First-principles data

| Formula | Space group | System | Theory | Remark | Result | expt. |
|---|---|---|---|---|---|---|
| Ca2AuCu | Amm2, orthorhombic | - | HSEsol+SOC | - | calculated band gap 0.0 eV | - |
| CaAgCuSi2 | I-4m2, tetragonal | - | r2SCAN | - | electronic density of states near the Fermi level (within about 0.2 eV) 0.270 states/eV per atom | - |
| Cu3AsS4 | P-43m, cubic | - | mBEEF | - | average volume per atom 18 Å^3/atom | Cu3AsS4 (Pmn21): volume 18.37 Å³/atom (diffraction) |
| Ti4PtZn | P4/mmm, tetragonal | - | PET-OMat-S (machine-learned potential) | - | G_VRH 56.07 GPa; Hill Young's modulus EH 146.4 GPa; elastic constant C11 175.1 GPa; elastic constant C12 108.9 GPa; elastic constant C13 104.3 GPa; elastic constant C33 150.7 GPa | - |
| Mn2B2Si | Cmmm | -2.4% biaxial strain in the (001) plane, other dimensions held | r²SCAN+rVV10 | - | calculated band gap 0.0 eV | - |
| Cd2Zn5Te7 | R3m, rhombohedral | - | vdW-DF | - | formation enthalpy -0.5 eV atom⁻¹ | - |
| MgZnO2 | P3m1, trigonal | - | MACE-MPA-0 (machine-learned potential) | - | average volume per atom 12 Å^3/atom | - |
| Ca2ReNi2 | C2/m | on the lattice of Ca2MnNi2 | HSE06 | - | electronic density of states near the Fermi level (within about 0.4 eV) 0.669 states/eV per atom | - |
| Ga4N3As | P3m1, trigonal | +3% strain along [1-100], no Poisson relaxation | PBEsol | without LO-TO splitting | highest optical phonon frequency at Γ 614 cm-1 | - |
| RhNiAg4 | Pmmm, orthorhombic | - | BLYP | - | magnetization M 0.1 Bohr magnetons per atom | - |
| BeGaB | F-43m, cubic | - | HSE06 | - | formation enthalpy 0.1 eV atom⁻¹ | - |
| CdZn2SeTe2 | P3m1, trigonal | - | r2SCAN | without LO-TO splitting | highest optical phonon frequency at Γ 215 cm-1 | - |